cubic tin monophosphide by LDA (remark: without LO-TO splitting) → highest zone-center phonon frequency 138 cm-1
Ni6SbSe2 in I4mm, #107 by PET-OMat-S (machine-learned potential) (remark: without LO-TO splitting) → highest zone-center phonon frequency 284 cm-1
Ca4Te3Se in Pm-3m, #221 by GGA-PBEsol (remark: without LO-TO splitting) → highest zone-center phonon frequency 190 cm-1
ZnCdTe2 in P3m1, #156, at 6 GPa by GGA-PBE (remark: without LO-TO splitting) → highest zone-center phonon frequency 198 cm-1
zinc-blende SiGe in F-43m, +0.5% biaxial strain in the (001) plane by GFN1-xTB (tight binding) (remark: without LO-TO splitting) → highest zone-center phonon frequency 329 cm-1; vs experimental value: Si0.5Ge0.5 (diamond-type random alloy, Fd-3m): highest zone-centre phonon = 490 cm⁻¹ (film, 300 K, Raman scattering)
Nb3HfO8 in C2/m, #12 by PET-OMat-S (machine-learned potential) (remark: without LO-TO splitting) → highest zone-center phonon frequency 666 cm-1
LaMnCoGe2 in I-4m2 by PET-OMat-S (machine-learned potential) (remark: not the ground state; without LO-TO splitting) → highest zone-center phonon frequency 270 cm-1
cubic lanthanum(III) oxide in Ia-3, #206, +0.8% biaxial strain in the (111) plane by r²SCAN (remark: without LO-TO splitting) → highest zone-center phonon frequency 511 cm-1; vs experimental value: unstrained La2O3 (P-3m1): highest zone-centre phonon = 408 cm⁻¹ (single crystal, Raman spectroscopy)
diamond-cubic germanium by GFN1-xTB (tight binding) (remark: without LO-TO splitting) → highest zone-center phonon frequency 229 cm-1; vs experimental value: highest zone-centre phonon = 301 cm⁻¹ (diamond type, Raman scattering)
zincblende mercury(II) telluride, +1.6% uniaxial strain along [001] by MACE-MPA-0+D3(BJ) (machine-learned potential) (remark: without LO-TO splitting) → highest zone-center phonon frequency 107 cm-1; vs experimental value: HgTe (zinc blende, F-43m): highest zone-centre phonon = 116 cm⁻¹ (film, 1.5 K, resonant Raman scattering)
Cd2CaAs2 in P-3m1, #164 by WC (remark: without LO-TO splitting) → highest zone-center phonon frequency 193 cm-1
CuAu-ordered GaInSb2, -2% biaxial strain in the (001) plane by GGA-PBEsol (remark: without LO-TO splitting) → highest zone-center phonon frequency 209 cm-1